Calculated properties

[PBEsol] defect chalcopyrite CdIn2Te4 in I-4, at 4 GPa: lowest optical phonon at the zone centre (negative if imaginary) = 40.88 cm⁻¹, mean lattice thermal conductivity at 300 K = 2.147 W/(m K), lattice thermal conductivity across the c axis at 300 K = 2.291 W/(m K), lattice thermal conductivity along the c axis at 300 K = 1.858 W/(m K), mean lattice thermal conductivity at 300 K with a single isotope of each element = 2.168 W/(m K) [experiment: CdIn2Te4 (I-4) at ambient pressure: thermal conductivity 1.2 W/(m K) (300 K)]
[PBEsol] SnZn3TeSe3 in #6: lowest optical phonon at the zone centre (negative if imaginary) = 42.75 cm⁻¹, mean electronic relative permittivity = 9.757, long-wavelength refractive index (mean over directions) = 3.124
[PET-OMat-S (machine-learned potential)] hexagonal CdTe, +3% shear strain between [11-20] and [1-100]: lowest optical phonon at the zone centre (negative if imaginary) = 28.46 cm⁻¹
[CHGNet 0.3.0+D3(BJ) (machine-learned potential)] Sr2AsI in #166, +1.5% uniaxial strain along [1-100]: lowest optical phonon at the zone centre (negative if imaginary) = 70.55 cm⁻¹
[PBEsol] In3Al3NP5 in #156, at 4.5 GPa: lowest optical phonon at the zone centre (negative if imaginary) = 34.44 cm⁻¹
[r²SCAN] Rb2Mg2SbBi in #99: lowest optical phonon at the zone centre (negative if imaginary) = 58.76 cm⁻¹, mean lattice thermal conductivity at 300 K = 2.638 W/(m K), lattice thermal conductivity across the c axis at 300 K = 3.480 W/(m K), lattice thermal conductivity along the c axis at 300 K = 0.954 W/(m K), mean lattice thermal conductivity at 300 K with a single isotope of each element = 2.699 W/(m K)
[PET-OMat-S (machine-learned potential)] Ga2S2Se in #9: lowest optical phonon at the zone centre (negative if imaginary) = 56.39 cm⁻¹
[CHGNet 0.3.0 (machine-learned potential)] ZrNi2P2 in #139: lowest optical phonon at the zone centre (negative if imaginary) = 61.21 cm⁻¹